Calculated properties

SrMg3PbN4 in Cm, no. 8 by GGA-PBEsol (remark: doubtful) → hole effective mass (harmonic mean over directions) 1.091 m_e
PdS2 in Pnnm, no. 58, (100) in-plane biaxial strain of +3.6%, no out-of-plane cell relaxation by GGA-PBEsol → computed E_gap 0.00 eV [lab value: unstrained PdS2 (Pbca): band gap 0.7 eV]
Na2LiFeH6 in Fm-3m, no. 225 by v2-sregTM → electronic density of states near the Fermi level (within about 0.2 eV) 0.697 states/eV per atom, spin polarization around the Fermi energy -100 %, max. atomic spin moment ms 1.082 Bohr magnetons
V2GaB in P63/mmc, no. 194, with the lattice vectors of V2GaC by MACE-MPA-0 (machine-learned potential) → Voigt–Reuss–Hill shear modulus 80.67 GPa, E_Hill 213.2 GPa, C11 272.5 GPa, C12 145.5 GPa, C13 172.7 GPa, C33 269.7 GPa
SbRhF6 in R-3, no. 148 by GGA-PBEsol → electron effective mass 0.84 m_e
Ag2Co5Cu in Cmmm, no. 65 by EAM (force field) (remark: without LO-TO splitting) → highest-frequency Γ mode without LO–TO splitting 266 1/cm
Ca2SnSe4 in Cmmm by GGA-PBEsol (remark: doubtful) → electron effective mass 0.15 m_e
Heusler VCo2Ga by GGA-PBEsol → electronic density of states near the Fermi level (within about 0.2 eV) 0.493 states/eV per atom, average Fermi velocity 2.373 10⁵ m/s, spin polarization around the Fermi energy 82.31 %, Voigt–Reuss–Hill shear modulus 95.53 GPa, E_Hill 250.9 GPa, C11 297.5 GPa